DFT results

Within PBE, a neutral In vacancy in Y3InN4 (R-3m) (under +1.2% of biaxial strain in the (0001) plane ({111} on the underlying cubic axes), 32-atom cell, from the pure elements) is found to have an E_f of 4.9 eV.

Within LDA, tetragonal Rb3TaO8 (I-42m) is found to have an a-axis lattice constant of 6.938 angstrom and a unit-cell parameter c of 7.661 angstrom. Experimentally, it has a = 7.062 Å (single crystal, 293 K, single-crystal X-ray diffraction).

Pt2GeSi (Pmn21) was studied in PBEsol, where its D(E) averaged from about 0.2 eV below to about 0.2 eV above EF equals 0.247 states/eV per atom.

Within SevenNet-l3i5+D3(BJ) (machine-learned potential), Ga incorporated on the Cd sublattice (GaCd) (next to 3 Se and 1 Te) in trigonal Cd3Hg3Se2Te4 (P3m1) (on 1 of 9 sublattice sites) is found to have a ΔE_sub of 0.3 eV.

Within PBEsol, orthorhombic ordered In0.5Al0.5P (Pmc21) is found to have a volume per atom of 23 A^3/atom.

A neutral W vacancy in 2H-WS2 (P63/mmc) (24-atom cell) was studied in HSE06, where its calculated HOMO-LUMO gap equals 0.123 eV.

Within PBE, orthorhombic Ge2N2O (Imm2) is found to have a volume per atom of 14 A^3/atom. In the lab, Ge2N2O (Cmc21) shows a volume of 13.68 Å³/atom (diffraction).

The (010) surface of monoclinic HfNiGeSi (P21/m) (film 7.3 angstroms in thickness) was studied in PBEsol, where its average nearest-neighbor distance ⟨dNN⟩ equals 2.386 angstrom, its geometric slab thickness excluding atomic radii equals 5.484 angstrom and its minimum distance between any two atoms equals 2.215 angstrom.

Within PW91, the (110) surface of B2 RuAl (Pm-3m) (film 12.6 angstroms in thickness) (remark: doubtful: it includes the strain energy of another functional's geometry) is found to have a surface energy σ of 2.2 J/m2.

The (100) surface of HfNF (Pmn21) (8.3 Å film) was studied in PBEsol (remark: doubtful: it includes the strain energy of another functional's geometry), where its surface energy σ equals 2.0 J/m2.

The (100) surface of alpha-NbPd3 (film 3.9 angstroms in thickness) was studied in PBE, where its calculated energy gap equals 0.0 eV.

Within HSE06@PBE, the (11-20) surface of In2AlSb3 (P3m1) (6.8 Å film) is found to have an ionization energy of 5.0 eV.

Within PBEsol, triclinic Sn3GeSi8 (P1) is found to have a mean Sn–neighbor distance (4 nearest neighbors) of 2.614 angstrom.

The (100) surface of rutile-type ZrO2 (film 12.3 angstroms in thickness) was studied in PBEsol, where its ionization energy equals 7.4 eV.

Within PBEsol, tetragonal ordered Zr0.5Ti0.5N (P4/mmm) is found to have an a-axis lattice constant of 3.118 angstrom, a unit-cell parameter c of 4.398 angstrom, a crystal density of 6.491 g cm⁻³, an average nearest-neighbor distance ⟨dNN⟩ of 2.199 angstrom and a minimum distance between any two atoms of 2.199 angstrom.

Within r²SCAN, a neutral Al-on-Rh antisite in LiRhAl2 (Fm-3m) (32-atom cell, from the pure elements) is found to have an E_f of 2.2 eV.

Au substituting for Pd in C15 Laves phase BaPd2 (Fd-3m) (1 in 16) was studied in LDA (remark: doubtful), where its D(E) averaged from about 0.4 eV below to about 0.4 eV above EF equals 0.353 states/eV per atom.

A (100)-cut slab of MnAlGe (ca. 10 Å thick, outermost manganese exchanged for sodium) was studied in PBE, where its average nearest-neighbor distance ⟨dNN⟩ equals 2.587 angstrom, its thickness d from the bottommost to the topmost atom equals 10.87 angstrom and its substituent–host nearest-neighbor distance in the film equals 2.911 angstrom.

A neutral F vacancy (site 2 of 3) in Mg3FeF8 (Cmmm) (24-atom cell) was studied in PBEsol, where its mean radial displacement of the defect's first coordination shell (positive outward) equals 0.243 angstrom and its displacement d_max of the most displaced host atom equals 0.282 angstrom.

A neutral N monovacancy (VN) (next to 6 Sc) in tetragonal Sc3Y2N5 (I4/mmm) (50 atoms per supercell) was studied in PBE, where its mean radial displacement of the defect's first coordination shell (positive outward) equals 0.113 angstrom and its displacement d_max of the most displaced host atom equals 0.115 angstrom.

Within MACE-MPA-0+D3(BJ) (machine-learned potential), a nanosheet of BN is found to have a mean in-plane stiffness (2D Young's modulus) of 174.6 N/m.

The (100) surface of tetragonal KAlF4 (I-4m2) (film 11.0 angstroms in thickness) was studied in r2SCAN+rVV10, where its calculated energy gap equals 7.4 eV.

The (110) surface of TaAsP (C2/m) (12.3 Å film) was studied in PBEsol (remark: doubtful: it includes the strain energy of another functional's geometry), where its surface energy σ equals 1.7 J/m2.

The (11-20) surface of Al3NPAs (P3m1) (7.3 Å film) was studied in r²SCAN, where its average nearest-neighbor distance ⟨dNN⟩ equals 2.100 angstrom, its geometric slab thickness excluding atomic radii equals 6.572 angstrom and its minimum distance between any two atoms equals 1.809 angstrom.

Within r²SCAN, N incorporated on the C sublattice (NC) (site 2 of 3) in 6H-SiC (P63mc) (doped with 5.56% nitrogen) is found to have an a-axis lattice constant of 3.072 angstrom, a unit-cell parameter c of 15.06 angstrom, a ⟨d⟩ from the doped site to its 4 NNs of 1.900 angstrom and a volume change per atom of -0.656 %.

The (010) surface of monoclinic In2GaAlSb4 (Cm) (film 11.4 angstroms in thickness) was studied in PBE, where its calculated min. direct gap equals 0.576 eV.

A nanosheet of GeTe was studied in PBEsol, where its a-axis lattice constant equals 4.168 angstrom, its unit-cell parameter b equals 4.215 angstrom and its thickness d from the bottommost to the topmost atom equals 3.048 angstrom.

Within PBEsol, monoclinic GeCSi6 (Cm) (remark: doubtful: it includes the strain energy of another functional's geometry) is found to have a formation energy from the elements of 0.2 eV/atom.

Within PBEsol, Cr substituting for Sn in Cu2ZnSnS4 (I-4) (1 in 4) is found to have an a-axis lattice constant of 5.341 angstrom, a unit-cell parameter c of 10.64 angstrom, a ⟨d⟩ from the doped site to its 4 NNs of 2.224 angstrom and a volume change per atom of -2.426 %.

Within PBEsol, monoclinic W2MoSi3Ge3 (C2) (remark: doubtful: it includes the strain energy of another functional's geometry) is found to have a formation energy from the elements of -0.2 eV/atom.

orthorhombic BaSrZrO4 (Cmcm) was studied in PBEsol (remark: doubtful: the cell and its end members may not have kept one structure), where its mixing enthalpy with respect to I4/mmm Sr2ZrO4 and I4/mmm Ba2ZrO4 equals 9.143 meV/atom.

A nanosheet of rhombohedral Sn3Se5S (R3) (1L nanosheet) was studied in r2SCAN+D3(BJ) (remark: doubtful: it includes the strain energy of another functional's geometry), where its formation energy from the elements equals -0.4 eV/atom.